{"compound": "Sn₃Ge₇Si₂", "space_group": "Cm", "method": "PET-OMAD-S (machine-learned potential)", "V/N [Å³/atom]": 24.9}
{"compound": "TaNb2N3", "space_group": "R32", "method": "DFT (r2SCAN)", "bulk modulus [GPa]": 341}
{"compound": "iron molybdenum telluride Fe₂MoTe₆", "space_group": "C2/m", "method": "r²SCAN+rVV10", "density ρ [g/cm3]": 7.583, "⟨dNN⟩ [Å]": 2.531, "cell parameter a [Å]": 14.56, "b lattice parameter [Å]": 3.652, "lattice parameter c [Å]": 8.563, "angle between the a and c axes of the conventional cell [°]": 110.6}
{"compound": "Hf4SnBN4", "space_group": "I4/m", "method": "DFT (r2SCAN)", "average DOS within approximately ±0.2 eV of the Fermi level [states/eV per atom]": 0.257}
{"compound": "palladium gold carbide Pd₅AuC₂", "space_group": "C2", "method": "MACE-MPA-0 (machine-learned potential)", "remark": "without LO-TO splitting", "top zone-centre optical mode [cm⁻¹]": 406}
{"compound": "rubidium silver ruthenium fluoride Rb₂AgRuF₆", "space_group": "Fm3̄m", "method": "DFT (r2SCAN)", "remark": "doubtful: the average over energy may be far from the value at the Fermi level itself, and can even change the other way", "average DOS within approximately ±0.2 eV of the Fermi level [states/eV per atom]": 0.833}
{"compound": "Sr₃Fe₃Si₂SbO₁₄", "space_group": "P321", "system": "up-up-down magnetic order", "method": "WC", "maximum local spin moment [μB]": 3.988, "energy difference E − E(ferromagnetic start) [meV per Fe atom]": -46.45, "expt.": "Sr3Fe3Si2SbO14 (P321): ordered moment 4.31 μB (for Fe, 1.8 K, neutron powder diffraction)"}
{"compound": "Ag₂BiSbSe₄", "space_group": "Cmme", "method": "DFT (PBEsol)", "V/N [Å³/atom]": 23.4}
{"compound": "ordered Mg₀.₄Hg₀.₆S", "space_group": "I4̄m2", "method": "hybrid DFT (HSE06)", "theoretical direct band gap [eV]": 1.663, "median energy of optical excitations [eV]": 6.392}
{"compound": "Pd₅Mg intermetallic", "space_group": "C2/m", "method": "EAM (force field)", "V/N [Å³/atom]": 15.5}
{"compound": "lanthanum gold oxide LaAuO₂", "space_group": "Pnnm", "system": "+0.5% isotropic strain within the (010) plane", "method": "mBJ", "remark": "doubtful", "hole effective mass (harmonic mean over directions) [m_0]": 1.293}
{"compound": "lanthanum gold zinc antimonide LaAuZnSb₂", "space_group": "P3m1", "method": "MS1", "remark": "doubtful: it includes the strain energy of another functional's geometry", "E_form [eV/atom]": -0.65}
{"compound": "ordered Mg₀.₅Zn₀.₅CuO₂", "space_group": "Pmm2", "method": "rev-vdW-DF2", "density ρ [g/cm3]": 5.288, "⟨dNN⟩ [Å]": 1.981, "cell parameter a [Å]": 5.421, "b lattice parameter [Å]": 5.455, "lattice parameter c [Å]": 2.981, "⟨d⟩ from the Cu site to its 4 NNs [Å]": 1.971}
{"compound": "Fe₂Co₃MnNi₂ intermetallic", "space_group": "Cmmm", "method": "DFT (PBEsol)", "remark": "not the ground state", "V/N [Å³/atom]": 10.5}
{"compound": "Nb3GeO6", "space_group": "P6322", "system": "-0.8% biaxial strain in the (0001) plane", "method": "DFT-LDA", "average DOS within approximately ±0.4 eV of the Fermi level [states/eV per atom]": 0.414}
{"compound": "Mg₂MnTeO₆", "space_group": "P1", "system": "parallel magnetic moments", "method": "DFT (PBEsol)", "cell parameter a [Å]": 5.203, "b lattice parameter [Å]": 5.203, "lattice parameter c [Å]": 5.556, "density ρ [g/cm3]": 4.958, "⟨dNN⟩ [Å]": 1.985}
{"compound": "cobalt titanium trioxide (CoTiO₃)", "space_group": "Pnma", "method": "DFT (PBEsol)", "E_form [eV/atom]": -2.09, "expt.": "CoTiO3 (R-3): formation enthalpy -1208 kJ/mol (298 K, Kubaschewski's thermochemical tables)"}
{"compound": "calcium gallium oxide CaGa₄O₇", "space_group": "C2/c", "method": "PET-OMAD-S+D3(BJ) (machine-learned potential)", "V/N [Å³/atom]": 13.3, "expt.": "volume 13.36 Å³/atom (diffraction)"}
{"compound": "mercury lead tin sulfide HgPb₂SnS₄", "space_group": "Cmmm", "method": "TASK", "theoretical VBM–CBM gap [eV]": 0.00}
{"compound": "platinum tungsten selenide PtWSe₄", "space_group": "C2/m", "method": "r²SCAN+rVV10", "average DOS within approximately ±0.2 eV of the Fermi level [states/eV per atom]": 0.467}
{"compound": "V₆CrRu intermetallic", "space_group": "Cmmm", "method": "SevenNet-l3i5 (machine-learned potential)", "lowest optical phonon frequency at Γ (imaginary shown as negative) [cm⁻¹]": 88.32}
{"compound": "potassium tin arsenide KSnAs", "space_group": "P6₃mc", "system": "-1% isotropic strain within the (101̄0) plane", "method": "DFT (PBEsol)", "electron effective mass [m_0]": 0.10}
{"compound": "molybdenum zirconium nitride Mo₄ZrN₄", "space_group": "I4/m", "method": "DFT (r2SCAN)", "V/N [Å³/atom]": 11.1}
{"compound": "ordered Hf₂Sc₀.₅Ga₀.₅N", "space_group": "P6̄m2", "system": "-1% [11̄00] uniaxial strain", "method": "MGGAC", "average DOS within approximately ±0.2 eV of the Fermi level [states/eV per atom]": 0.431}